DFT results

With PBE0@PBE, we obtain for a neutral Te monovacancy (V_Te) (site 1 of 4) in Sb₂SeTe₂ (space group No. 1) (supercell of 30 atoms) a computed maximum bandgap in the neighbourhood of the Fermi energy of 1.234 eV and a computed occupied-unoccupied gap of 1.234 eV. In experiments on undoped Sb2SeTe2 (alloy, R-3m), the band gap is 0.42 eV (98 K, FTIR).
Calculations on a CdO(1 1 0) slab (space group No. 225) (8.3 Å thick film) with PBEsol yield an average nearest-neighbor distance ⟨d_NN⟩ of 2.287 Å, an extent of the slab's atomic coordinates along the surface normal of 6.494 Å and a shortest interatomic distance of 2.259 Å.
Calculations on substitutional Y on the Ba site (Y_Ba) (5-fold site) in Ba₂S₃ (space group No. 109) (25% Y-doped) with PBEsol (remark: doubtful) yield a total magnetic moment per cell of 0.500 Bohr magnetons and a largest on-site spin moment of 0.184 Bohr magnetons.
With PBE, we obtain for substitutional C on the N site (C_N) in B₂NAs (space group No. 12) (12.5% C-doped) a density of electronic states g(E) within roughly 0.4 eV on either side of the Fermi level of 0.155 states/eV per atom.
With optB88-vdW, we obtain for the (001) surface of Ca2Sn (space group Pnma) (19.2 Å film) (remark: doubtful: it includes the strain energy of another functional's geometry) a γ_surf of 1.04 J m⁻².
Calculations on the (101) surface of rutile MgF2 (space group P42/mnm) (7.7 Å film) with PBE yield an ionisation energy of 8.32 eV.
Calculations on an ilmenite-type LiAsO₃(11-20) slab (7.2 Å thick film) with LDA yield a γ_surf of 1.29 J m⁻².
With PBEsol+D3(BJ), we obtain for a γ-CuBr(1 1 0) slab (space group No. 216) (6.1 Å thick film) an ionisation energy of 5.21 eV.